Computed values

Cu4Mg4Sm3La13 in R3m, No. 160 was studied in PBEsol, where its ρ equals 6.18 g/cm³ and its D(EF) equals 1.22 per eV per atom.
BiBaO2Br in Cmcm, No. 63 was studied in HSE06, where its calculated bandgap equals 4.22 eV.
VTi4S5 in P-6m2, No. 187 (no spin) was studied in r²SCAN, where its elastic shear modulus equals 113 GPa and its modulus of elasticity in tension equals 272 GPa.
Within r²SCAN, Pt2Ni3Th in P6/mmm, No. 191 is found to have a magnetic moment of 0.19 μB per atom.
Na2H2O in Pnma, No. 62 was studied in PBE, where its magnetic moment equals 0.00 μB per atom.
U2MnO6 in Immm, No. 71 was studied in r²SCAN+U, where its ρ equals 9.31 g/cm³.
PbSb2O6-type CaSb2O6 in P-31m was studied in r²SCAN+rVV10, where its ρ equals 5.30 g/cm³, its decomposition energy (negative if stable) equals -65 meV atom⁻¹ and its energy of cohesion equals 4.90 eV per atom.
sodium bismuth titanate in P4mm, No. 99 was studied in r²SCAN, where its V/N equals 11.7 Å³/atom.
Within HSE06, Li2CaGe in Pnma is found to have a calculated bandgap of 0.00 eV.
Within HSE06, Na5KO3 in P3m1, No. 156 is found to have a calculated smallest valence-to-conduction band separation at the same k-point of 2.64 eV, a ρ of 2.38 g/cm³ and a decomposition energy (negative if stable) of 32 meV atom⁻¹.
ReTl2F6 in Fm-3m, No. 225 was studied in PBEsol, on the structure from r²SCAN+rVV10, of the electrons alone, where its refractive index calculated with the PBEsol functional equals 1.768 and its PBEsol-calculated refractive-index anisotropy Δn equals 0.000.
beta-lithium nitride was studied in r²SCAN+rVV10, where its V/N equals 8.4 Å³/atom. As measured, Li3N (P6/mmm) has a volume of 11.36 Å³/atom (diffraction).
Within r²SCAN, NiIrZnAl in R-3m is found to have a heat of formation of -0.58 eV per atom.
Within r²SCAN+U, NiVF4 in Cmmm is found to have a ρ of 4.36 g/cm³ and a decomposition energy (negative if stable) of 54 meV atom⁻¹.
Within r²SCAN+rVV10, PbSbO2Cl in Cmcm, No. 63 is found to have a heat of formation of -1.51 eV per atom.
HgSrAsF in P4/nmm, No. 129 was studied in r²SCAN, where its calculated bandgap equals 0.28 eV.